| Formula | Symmetry | System | Method | Volume [Å^3/atom] | lab value |
|---|---|---|---|---|---|
| Si6GeCSn4 | No. 5 | +1.2% biaxial strain parallel to (001) | r²SCAN | 23.0 | - |
| Cs2Li2Cd2TeSe3 | C2 | - | HSE06 | 30.5 | - |
| Si7C | No. 25 | +1.2% uniaxial strain parallel to [010] | LDA | 16.9 | - |
| MoNb2Ru3 | P4/mmm | - | BEEF-vdW | 15.7 | - |
| thallium(I) hexafluorophosphate (TlPF6) | No. 148 | - | HSE06 | 16.0 | TlPF6 (Pa-3): volume 15.64 Å³/atom (diffraction) |
| magnesium metagermanate ilmenite | - | - | PET-OMat-S+D3(BJ) (machine-learned potential) | 9.9 | volume 9.67 Å³/atom (diffraction) |
| mercuric telluride (HgTe) | No. 154 | +2% biaxial strain parallel to (11-20) | r²SCAN | 33.8 | unstrained HgTe (F-43m): volume 33.85 Å³/atom (diffraction) |
| PdNiAuIn | No. 47 | -1% biaxial strain parallel to (001) | HSE03 | 15.5 | - |
| Hf3ZrCN3 | No. 71 | - | PET-MAD-S 1.6 (machine-learned potential) | 12.0 | - |
| ordered CdS0.2Se0.4Te0.4 | No. 160 | - | r²SCAN | 24.4 | - |
| luzonite Cu3AsS4 | - | - | r2SCAN+rVV10 | 17.9 | Cu3AsS4 (Pmn21): volume 18.37 Å³/atom (diffraction) |
| InGa6Sb7 | R3m | - | r2SCAN+D3(BJ)-ATM | 29.3 | - |
| Ga5N3As2 | R3m | at 5 GPa | r²SCAN | 14.8 | - |
| HgZn3Se4 | P3m1 | - | PET-OMAD-S (machine-learned potential) | 23.9 | - |
| CuAu-ordered AIS | - | - | BEEF-vdW | 25.8 | AgInS2 (R-3m): volume 19.76 Å³/atom (diffraction) |
| ScCuAl2 | No. 12 | - | PET-MAD-S 1.6 (machine-learned potential) | 16.1 | - |